## Mo3SSe3Te2, sheet
revPBE results
remark: doubtful
E_vac − E_CBM: 3.71 eV

## AsNb2P (#44), +0.8% biaxial strain in the (001) plane
WC results
remark: doubtful
density of states within about 0.2 eV of the Fermi energy: 0.170 states/eV per atom
mean Fermi velocity ⟨v_F⟩: 3.181 10⁵ m/s

## FeHO2 (#31), +6.75% shear strain between [100] and [001]
MACE-MPA-0 (machine-learned potential) results
E_strain: 6.808 meV atom⁻¹
shear stress: 3.704 GPa

## Al2As2GaP (#8), +2.4% uniaxial strain along [100]
GFN1-xTB (tight binding) results
E_strain: 3.962 meV atom⁻¹
uniaxial stress (+ tensile, − compressive): 2.379 GPa

## Ru6Si6Zr (#191)
PBEsol results
formation energy per atom: -0.47 eV/atom

## GeO2Zn (#99), on the lattice of SnGeO2
LDA results
theoretical lowest direct bandgap: 2.081 eV

## GaAl2Sb3 (Cmcm)
PET-OMat-S (machine-learned potential) results
formation energy per atom: 0.07 eV/atom

## ZrTe2, sheet
PBE+SOC results
density of states within about 0.2 eV of the Fermi energy: 0.313 states/eV per atom

## MnPS3, two-dimensional structure
r2SCAN results
remark: doubtful
vacuum work function: 4.52 eV

## AlBiO3 (#160)
HSE06@PBE results
theoretical E_g: 4.10 eV

## CoCu6Pt (#187), +1.5% biaxial strain in the (0001) plane
PBE results
theoretical E_g: 0.00 eV

## Ru2PtAgAl4 (R-3m)
rSCAN results
volume per atom: 14.0 Å³ per atom

## Zr2NbN3 (Immm)
rev-vdW-DF2 results
density of states within about 0.2 eV of the Fermi energy: 0.359 states/eV per atom

## CdMg2Te5Zn2 (#44)
MACE-MPA-0 (machine-learned potential) results
polycrystalline shear modulus in the Voigt-Reuss-Hill approximation: 14.80 GPa
E_VRH: 39.37 GPa
ν_VRH: 0.330
longitudinal wave velocity of the polycrystalline aggregate: 3.532 km s⁻¹
transverse wave speed c_T in a polycrystalline solid: 1.779 km s⁻¹
elastic Debye temperature θ_D: 185.1 K

## AlInNSb (#160)
PBE results
a-axis lattice constant: 3.944 Å
unit-cell parameter c: 19.84 Å
ρ: 5.173 g/cm^3
average distance from each atom to its closest neighbor: 2.175 Å
minimum first-shell distance around Al: 1.868 Å
d_max from Al to its first coordination shell: 1.868 Å

## AgAl4Cu11 (#115), +1% biaxial strain in the (001) plane
PBE results
density of states within about 0.4 eV of the Fermi energy: 0.311 states/eV per atom
average in-plane stress (σ_xx + σ_yy)/2 (tensile > 0): 0.989 GPa

## MnO6Sr2V (#225)
TPSS results
remark: doubtful
net magnetic moment μ: 0.20 μB per atom

## spinel CdCr2Se4 (#227)
PBE results
theoretical E_g: 0.38 eV
measured: band gap = 1.3 eV (300 K)

## AlIn2N3 (#36), -0.8% biaxial strain in the (100) plane
PBE results
average electron effective mass: 0.12 mₑ

## BiLi2NbO6 (#148)
PET-OMAD-S (machine-learned potential) results
polycrystalline shear modulus in the Voigt-Reuss-Hill approximation: 72.46 GPa
E_VRH: 180.7 GPa
C11: 209.9 GPa
C12: 48.11 GPa
C13: 88.22 GPa
C33: 207.2 GPa

## Cl4FeMn, two-dimensional structure
HSE06 results
maximum local spin moment: 4.454 Bohr magnetons

## TiSiC2 (P63mc)
PBEsol results
theoretical lowest direct bandgap: 0.846 eV

## C6Cr2HfTa3 (#5), spins alternating (001) planes
PBEsol results
volume per atom: 10.5 Å³ per atom

## O6SnSr2Zr (#83), -0.5% biaxial strain in the (110) plane
PBEsol results
theoretical lowest direct bandgap: 3.864 eV

## AgAuSn8 (#21)
SevenNet-0 (machine-learned potential) results
remark: doubtful: it relaxed to a cell whose proportions differ from the given one's by over 8%; without LO-TO splitting
highest Γ-point phonon frequency: 112 cm⁻¹

## SnZnS2 (R3m), -1.2% biaxial strain in the (0001) plane
rev-vdW-DF2 results
E_strain: 2.672 meV atom⁻¹

## lonsdaleite Si
PET-MAD-S 1.6 (machine-learned potential) results
volume per atom: 20.2 Å³ per atom
measured: Si (Fd-3m): volume = 20.02 Å³/atom (298 K, diffraction)

## Ni
PBE results
density of states within about 0.2 eV of the Fermi energy: 1.633 states/eV per atom
mean Fermi velocity ⟨v_F⟩: 2.878 10⁵ m/s
spin polarization near the Fermi level: -78.87 %
maximum local spin moment: 0.632 Bohr magnetons
polycrystalline shear modulus in the Voigt-Reuss-Hill approximation: 93.58 GPa
E_VRH: 241.9 GPa
measured: ordered moment = 0.62 μB (for Ni, neutron scattering), shear modulus = 76 GPa (fcc), Young's modulus = 207 GPa (fcc, average)

## GeN4OSeSi3 (#1)
revTPSS results
theoretical E_g: 3.89 eV

## Pb5STe4 (#139), +2% biaxial strain in the (001) plane
MACE-MPA-0 (machine-learned potential) results
volume per atom: 35.1 Å³ per atom

## GeMg2O6Ti (#146)
PBEsol results
hole eff. mass (directional harmonic avg.): 1.587 mₑ

## GaVCGe (R3m)
SevenNet-l3i5 (machine-learned potential) results
formation energy per atom: 0.24 eV/atom